When rock-salt ZrN (space group Fm-3m) is calculated with GGA-PBE (remark: doubtful), the V/N is 12 Å³/atom. Experimentally, ZrN (Fm-3m) has a volume of 11.99 Å³/atom (diffraction).